At the isotropic Eliashberg theory in PBEsol level, TaS (P-6m2) shows an isotropic Eliashberg T$_{c}$ of 7.3 K.
At the r2SCAN meta-GGA level, lacroixite (NaAl(PO$_{4}$)F) shows an enthalpy of formation of -2.9 eV per atom.
At the HSE06 hybrid DFT level, CdZnSe$_{2}$ (P3m1, trigonal) shows a calculated smallest direct band-gap energy E$_{g}$,dir of 1.65 eV. Experimentally, CdZnSe2 (alloy, F-43m) has a band gap of 2.1 eV (experimental value quoted from Adachi's 2009 compilation).
According to GGA-PBEsol, Y2CuAl3 (P3m1) has a ρ$_{el}$-ph (T = 300 K, lowest-resistivity direction) of 32.43 μΩ·cm, a resistivity anisotropy ρ$_{max}$/ρ$_{min}$ of 3.48, a phonon-limited electrical resistivity at 77 K from the Ziman formula of 6.84 μΩ·cm, a relative temperature coefficient of the electron-phonon resistivity, d(ln ρ)/dT, at 300 K of 0.37 % per K, a Drude relaxation time at 300 K of 14.3 fs and a plasma frequency (PBEsol) of 2.84 eV.